Formula & Symmetry & Method & Theoretical energy gap [eV] & experiment \\
\hline
w-BN & - & DFT-r2SCAN & 5.75 & BN (phase not stated): band gap = 5.9 eV (298 K) \\
CdAg2SiS4 & Pc & an optimally tuned hybrid with spin-orbit coupling & 3.08 & CdAg2SiS4 (Pmn21): band gap = 2.56 eV (powder, diffuse reflectance) \\
PtCu2Y2Sr2BaO10 & Cm & r2SCAN+U & 1.86 & - \\
Cs2O & R-3m & DFT-HSE06 & 1.51 & band gap = 2.0 eV \\
Ba2TiO4 & I4/mmm & TASK & 2.59 & - \\
ilmenite-type ZnGeO3 & - & DD-r2SCANH with spin-orbit coupling & 5.61 & - \\
Si2N3H & Cmc2_1 & DD-RSH-CAM & 7.92 & - \\
SrAg3As2 & C2/m & HSE06 with spin-orbit coupling & 0.00 & - \\
Ba2OTe & P4/nmm & DFT-HSE06 & 1.42 & band gap = 2.93 eV (single crystal, optical absorption edge) \\
NbMg2N3 & C2/c & DFT-HSE06 & 1.96 & - \\
xenotime YPO4 & - & DFT-HSE06 & 7.83 & optical gap = 8.55 eV (powder, 7 K, exciton peak in VUV luminescence excitation spectrum) \\
Ir3Fe & Pm-3m & DFT-r2SCAN & 0.00 & - \\
Ca2BN2F & Pnma & DFT-HSE06 & 4.13 & - \\
ReTa & Pm-3m & DFT-r2SCAN & 0.00 & - \\
MnNb2B2 & P4/mbm & DFT-r2SCAN & 0.00 & - \\
AlCrF6 & Fm-3m & DFT-r2SCAN & 3.07 & - \\
TiSc4N5 & C2/m & DFT-r2SCAN & 0.00 & - \\
B1 KBr & - & DFT-HSE06 & 5.68 & band gap = 7.5 eV \\
Zn2HgMgS4 & I-42m & DFT-HSE06 & 2.69 & - \\
popovite (Cu5O10As2) & - & DFT-HSE06 & 3.08 & - \\
Mn4Sb3As & P-6m2 & DFT-r2SCAN & 0.00 & - \\
MgO & - & DFT-HSE06 & 6.61 & band gap = 7.8 eV (magnesia) \\
CaLaCrVO6 & Pc & DFT-HSE06 & 2.75 & - \\
HfMgN2 & I4_1/amd & r2SCANh & 1.81 & - \\